crystal, symmetry, theory, G-modulus [GPa], tensile modulus [GPa], expt.
RbTlGa2Te3, P2/m, r2SCAN+rVV10, 13, 33, -
tetragonal CaLa2Ta2N6, "I4/mmm, #139", r2SCAN, 76, 195, -
orthorhombic Sc3O4F, "Cmcm, #63", r2SCAN, 55, 145, -
triclinic Mg2Hf2OHF13, "P1, #1", r2SCAN+rVV10, 38, 92, -
Ti4Pd, I4/mmm, r2SCAN, 43, 116, -
monoclinic TlCu3Se2, "C2/m, #12", r2SCAN+rVV10, 19, 50, -
rhombohedral TaAlC2, "R-3m, #166", PBEsol, 151, 381, -
Ra2Pt2Ag, Immm, PBEsol, 24, 64, -
rhombohedral Sn3As4, "R-3m, #166", PBEsol, 33, 84, -
tetragonal TiTaRe2, "P4/mmm, #123", r2SCAN, 127, 330, -
Bi2Sn3Te6, C2/m, r2SCAN+rVV10, 24, 57, -
Sc3B3N, P-3m1, PBEsol, 102, 252, -
Ba5Hf2W2O15, P-3m1, r2SCAN, 70, 178, -
Ir3Sn3Ge4, Im-3m, r2SCAN, 85, 213, -
orthorhombic Sc5As4Te, "Immm, #71", r2SCAN, 59, 143, -
tetragonal TiTaC2, "I41/amd, #141", r2SCAN, 225, 542, -
hexagonal La6YCd, "P-6, #174", r2SCAN, 10, 27, -
Sc2Be3Zn, P63/mmc, r2SCAN, 73, 173, -
Li3Mn3Sn2, Pn-3m, r2SCAN, 29, 74, -
orthorhombic RbNaMgCl4, "Pnma, #62", r2SCAN, 5, 13, -
orthorhombic AlBr, "Cmcm, #63", r2SCAN+D4, 11, 27, -
wurtzite HgTe, -, r2SCAN+rVV10, 13, 35, "HgTe (F-43m): shear modulus 14.7 GPa, Young's modulus 39.4 GPa (290 K, Hill average from single-crystal stiffnesses)"
trigonal Nb2Ga3Al5Si2, "P321, #150", PBEsol, 92, 219, -
RhPtSi, F-43m, r2SCAN, 86, 229, -
hexagonal ZnAl5, "P63/mmc, #194", r2SCAN, 42, 109, -
MgHg3Se4, P-43m, r2SCAN+rVV10, 13, 37, -
trigonal KGaSnSi4P2, "P3m1, #156", r2SCAN+rVV10, 39, 96, -
tetragonal CaLaSe2, "P4/mmm, #123", r2SCAN, 37, 92, -
hexagonal Ni3Ga2Ge, "P6/mmm, #191", r2SCAN, 69, 180, -
orthorhombic MgAl3ON3, "Pmn21, #31", r2SCAN, 100, 253, -
monoclinic HgZn2Se3, "Cc, #9", r2SCAN, 23, 62, -
rhombohedral AlSe, "R3m, #160", r2SCAN+rVV10, 19, 47, -